[PET-OMat-S+D3(BJ) (machine-learned potential)] In2Ga2SSe3 (P3m1), -1% biaxial strain in the (0001) plane: strain energy per atom = 1.591 meV per atom, average in-plane normal stress (+ tensile, − compressive) = -1.015 GPa
[GGA-PBE] tetragonal ordered In₀.₅Ga₀.₅Bi (P4/mmm), (001) in-plane biaxial strain of +4.5% (remark: doubtful): mean Fermi speed = 9.158 10⁵ m/s
[DFT-LDA] monoclinic ordered GeS₀.₂₅Se₀.₆₂₅Te₀.₁₂₅ (Pm) (remark: doubtful: it includes the strain energy of another functional's geometry): ΔEf = -0.21 eV per atom
[PET-MAD-S 1.6 (machine-learned potential)] monoclinic ordered Sc₀.₅In₀.₅N (C2/m): Voigt–Reuss–Hill shear modulus = 118.5 GPa, E_Hill = 295.2 GPa, Poisson's ratio (Hill) = 0.245, speed of sound (longitudinal, polycrystalline) = 7.336 km/s, polycrystalline shear wave velocity = 4.261 km/s, elastic-constant Debye temperature TD = 615.8 K
[GGA-PBEsol] marcasite-type RuP₂, (100) in-plane biaxial strain of +1.5%: average volume per atom = 14.6 A^3/atom; vs measured: unstrained RuP2 (Pnnm): volume 14.42 Å³/atom (diffraction)
[LDA (VWN)] Zr3Nb3C4 (P3m1), at 5 GPa: mean density of states in a window of roughly ±0.2 eV centred on EF = 0.517 states/eV per atom
[GGA-PBE] Nb2CO2, sheet: work function = 5.91 eV
[GGA-PBEsol] monoclinic Ga₂Al₄As₃Sb₃ (Cm), shear strain of +2.25% between the [100] and [010] directions: strain energy per atom = 1.725 meV per atom, τ_shear = 0.954 GPa
[GGA-PBEsol] Ba2YBiO6 (P4/mmm), P4/mmm order with 33% unlike pairs: configurational energy (Fm3̄m ordering taken as zero) = 94.27 meV per atom
[DFT-LDA] tetragonal copper zinc tin selenide (Cu₂ZnSnSe₄) (P4mm): mean density of states in a window of roughly ±0.2 eV centred on EF = 0.492 states/eV per atom
[DFT-LDA] monoclinic copper aluminum chloride (CuAlCl₄) (P2/m), -1.2% [100] uniaxial strain (remark: doubtful): hole conductivity effective mass (directional harmonic mean) = 4.221 m₀
[MEAM (force field)] tetragonal intermetallic MnCo₇ (P4/mmm), (110) in-plane biaxial strain of -1%: average volume per atom = 11.0 A^3/atom
[PET-OMat-S (machine-learned potential)] trigonal gallium aluminum arsenide (Ga₂AlAs₃) (P3m1), at the lattice parameters of In₂AlAs₃: Voigt–Reuss–Hill shear modulus = 33.17 GPa, E_Hill = 71.43 GPa, elastic stiffness coefficient c11 = 75.92 GPa, elastic stiffness coefficient c12 = 6.56 GPa, elastic stiffness coefficient c13 = 2.46 GPa, elastic stiffness coefficient c33 = 78.35 GPa
[r2SCAN meta-GGA] cubic Ti (Im3̄m) (remark: doubtful: the cell is unstable against strain in DFT): elastic stiffness coefficient c11 = 88.35 GPa, elastic stiffness coefficient c12 = 124.0 GPa, elastic stiffness coefficient c44 = 43.28 GPa
[optB88-vdW] trigonal intermetallic MoRu (P3̄m1) (remark: doubtful: it includes the strain energy of another functional's geometry): ΔEf = 0.18 eV per atom
[GGA-PBEsol] monoclinic ordered Ta₀.₂₅Nb₀.₇₅As₀.₅P₀.₅ (Cm), (001) biaxial strain, ε∥ = +2%, ε⊥ = 0: strain energy per atom = 16.12 meV per atom, average in-plane normal stress (+ tensile, − compressive) = 7.787 GPa
[GGA-PBE] chalcopyrite AgGaS₂ (I4̄2d), (001) in-plane biaxial strain of +1%: average volume per atom = 22.2 A^3/atom; vs measured: unstrained AgGaS2 (I-42d): volume 21.30 Å³/atom (diffraction)
[r2SCAN meta-GGA] hexagonal tungsten rhenium sulfide (WReS₄) (P6̄m2) (remark: doubtful: it includes the strain energy of another functional's geometry): ΔEf = -0.64 eV per atom
[PET-MAD-S 1.6 (machine-learned potential)] ZrCuAl4 (Cmme): ΔEf = -0.06 eV per atom
[GGA-PBEsol] cubic intermetallic AuBi₃ (Fm3̄m): average volume per atom = 26.8 A^3/atom
[GGA-PBEsol] Y2Sc2InGa2N7 (Imm2), -1% biaxial strain in the (010) plane (remark: doubtful): conduction-band effective mass = 0.71 m₀
[GGA-PBEsol] Si2COS (Cc): theoretical band gap = 2.66 eV
[PET-OMat-S (machine-learned potential)] BaLaCuBO5 (P4bm), +3% shear strain between [001] and [100]: strain energy per atom = 1.472 meV per atom, τ_shear = 1.172 GPa
[rigid-ion Morse (force field)] tetragonal ZrGeO₄ (P4̄m2) (remark: without LO-TO splitting): maximum zone-center phonon frequency (no LO-TO splitting) = 1000 cm^-1; vs measured: ZrGeO4 (I41/a): highest zone-centre phonon 802 cm⁻¹ (powder, Raman spectroscopy)
[GGA-PBEsol] trigonal intermetallic RhPt₂Ni (P3m1): magnetic moment = 0.47 μ_B/atom
[r2SCAN meta-GGA] cubic CaZrO3 (Pm-3m): conduction-band effective mass = 0.53 m₀
[GGA-PBE] trigonal lithium aluminum sulfide (LiAlS₂) (P3m1): conduction-band effective mass = 0.27 m₀
[DFT-LDA] tetragonal barium titanium tin oxide (Ba₂TiSnO₆) (P4/mmm), (001) in-plane biaxial strain of +1.5%: strain energy per atom = 6.561 meV per atom, average in-plane normal stress (+ tensile, − compressive) = 5.291 GPa
[GFN1-xTB (tight binding)] 2H-AlP: bulk modulus = 69 GPa; vs measured: AlP (F-43m): bulk modulus 95 GPa
[WC] KFe2BiAs (I4mm): magnetic moment = 0.80 μ_B/atom
[AM05] HfZrNbN3 (P-3m1): mean density of states in a window of roughly ±0.4 eV centred on EF = 0.392 states/eV per atom
[GGA-PBE] hexagonal MoSeTe (P6₃mc) (remark: doubtful: it includes the strain energy of another functional's geometry): ΔEf = -0.39 eV per atom